Computed values

O7SnSr3Ti [I4mm] by rigid-ion Morse (force field) -> volume 13.8 Å³ per atom
CCr4Cu2N [Pmm2] by PBEsol -> volume 10.1 Å³ per atom
C2H9N4O4P [Cc] by HSE06+D3 -> volume 9.0 Å³ per atom [measured: volume = 9.31 Å³/atom (293 K, diffraction)]
Sr2ZnBN3 [P4/mmm] by PBEsol -> volume 15.5 Å³ per atom
AgCuCl6 [P312] by vdW-DF2 -> volume 23.4 Å³ per atom
LaHgGa2Al4 [P4/mmm] by MACE-MPA-0 (machine-learned potential) (remark: doubtful: it relaxed to a cell whose proportions differ from the given one's by over 8%) -> volume 20.4 Å³ per atom
Hg3Mg3S2Te4 [P3m1] by PBEsol -> volume 30.5 Å³ per atom
Al3As2CuTe2 [P-4m2] by LDA -> volume 24.1 Å³ per atom
monoclinic Nb12O33W, +1% (100) biaxial strain by HSE06 -> volume 13.9 Å³ per atom
V7Pd9 [I4/mmm] by r²SCAN -> volume 14.0 Å³ per atom
ZnGa2GeO6 [P-6m2] by r²SCAN -> volume 10.8 Å³ per atom
Al5InN6 [P3m1], -1% (0001) biaxial strain by PET-MAD-S 1.6 (machine-learned potential) -> volume 11.1 Å³ per atom
NiGeF4 [C2/c], at 3 GPa by PBEsol -> volume 12.0 Å³ per atom
AlGa2In4P7 [R3m], +1% axial strain in the [1-100] direction by r²SCAN -> volume 23.5 Å³ per atom
HfNbSi2W2 [Amm2] by r²SCAN -> volume 16.0 Å³ per atom
FeB-type zirconium monogermanide by PBEsol -> volume 18.3 Å³ per atom